With GGA-PBEsol, we obtain for P1 Ru2 Si1 Th1 in I4mm a cell volume per atom of 16.4 Å³ per atom.

Calculations on BaPdBiH in P3m1 with r²SCAN+rVV10 yield a cell volume per atom of 23.9 Å³ per atom.

Calculations on the calcium aluminum phosphide Ca3AlP3 in Cmce with r²SCAN yield a cell volume per atom of 23.4 Å³ per atom.

With r²SCAN+rVV10, we obtain for rhombohedral perovskite BiAlO3 a cell volume per atom of 11.0 Å³ per atom.

Calculations on the lanthanum aluminum silicide LaAlSi3 in I4mm (NM calculation) with r²SCAN yield a cell volume per atom of 19.9 Å³ per atom.

Calculations on C1 F1 Pa1 in R-3m with r²SCAN yield a cell volume per atom of 14.7 Å³ per atom.

Calculations on the Ba-La-Cu compound BaLa2Cu6 in P6/mmm with r²SCAN yield a cell volume per atom of 22.0 Å³ per atom.

With r²SCAN, we obtain for Li1 O5 P1 Ti1 in Pna21 a cell volume per atom of 13.2 Å³ per atom. Experiment gives Li1 O5 P1 Ti1 (Pnma) a volume of 10.67 Å³/atom (diffraction).

Calculations on S1 Si1 Th1 in I4/mmm with r²SCAN+rVV10 yield a cell volume per atom of 21.7 Å³ per atom.

With r²SCAN, we obtain for the calcium nickel germanide CaNi2Ge2 in I4/mmm a cell volume per atom of 16.4 Å³ per atom.

With r²SCAN+rVV10, we obtain for Ni1 Sb1 Se1 in P213 a cell volume per atom of 18.7 Å³ per atom. When it is measured, the volume is 18.79 Å³/atom (diffraction).

Calculations on Al1 Ba1 Ca1 Po5 Y1 in Cmc21 with r²SCAN+rVV10 yield a cell volume per atom of 35.7 Å³ per atom.

Calculations on WO3 in P31m with r²SCAN yield a cell volume per atom of 15.1 Å³ per atom. As measured, WO3 (P21/c) has a volume of 13.22 Å³/atom (diffraction).

Calculations on BaSnI4 in C2/m with HSE06+D3 yield a cell volume per atom of 43.6 Å³ per atom.

Calculations on the La-Pd-Zn compound La2PdZn in Fm-3m with r²SCAN yield a cell volume per atom of 25.6 Å³ per atom.

Calculations on the potassium silver thorium chloride KAgThCl6 in P-3 with r²SCAN+rVV10 yield a cell volume per atom of 24.5 Å³ per atom.

With r²SCAN, we obtain for B1 C1 Ni1 Sm1 in P4/nmm a cell volume per atom of 12.7 Å³ per atom.

With r²SCAN+rVV10, we obtain for Zr2Te2IBr in Pmn21 a cell volume per atom of 30.9 Å³ per atom.

With r²SCAN, we obtain for Si-I a cell volume per atom of 20.2 Å³ per atom. Experimentally, Si (Fd-3m) has a volume of 20.02 Å³/atom (diffraction).

With r²SCAN+rVV10, we obtain for the hafnium thallium carbide Hf2Tl3C in P-3m1 a cell volume per atom of 20.9 Å³ per atom.

With r²SCAN, we obtain for the potassium lutetium oxide KLuO2 in R-3m a cell volume per atom of 15.2 Å³ per atom.

With r²SCAN, we obtain for the Cs-Pd-Hg-Pb compound Cs2Pd3Hg4Pb in R-3m (NM calculation) a cell volume per atom of 29.5 Å³ per atom.

Calculations on Al1 O6 Sc1 Te1 in P312 with r²SCAN yield a cell volume per atom of 10.8 Å³ per atom.

With r²SCAN, we obtain for C1 N1 Th2 in I41/amd a cell volume per atom of 18.4 Å³ per atom.

Calculations on H1 N1 Zr1 in F-43m (NM calculation) with r²SCAN+rVV10 yield a cell volume per atom of 10.4 Å³ per atom.

With HSE06+D3, we obtain for the indium gallium sulfide InGaS3 in Cmc21 a cell volume per atom of 21.5 Å³ per atom.

With GGA-PBE, we obtain for the Ba-Zn compound BaZn in Pm-3m a cell volume per atom of 34.5 Å³ per atom.

Calculations on the magnesium beryllium carbide MgBeC in P4/nmm with r²SCAN yield a cell volume per atom of 9.1 Å³ per atom.

Calculations on AgInP2O7 in P21/c with r²SCAN yield a cell volume per atom of 12.9 Å³ per atom. Experiment gives it a volume of 12.82 Å³/atom (296 K, diffraction).

Calculations on the lead tin sulfide PbSn2S6 in P-31m with r²SCAN+rVV10 yield a cell volume per atom of 23.6 Å³ per atom.

With r²SCAN, we obtain for Ge1 Ni1 Si1 Y1 in Cmcm a cell volume per atom of 16.8 Å³ per atom.

Calculations on Li2ThTe3 in R-3 with r²SCAN+rVV10 yield a cell volume per atom of 29.3 Å³ per atom.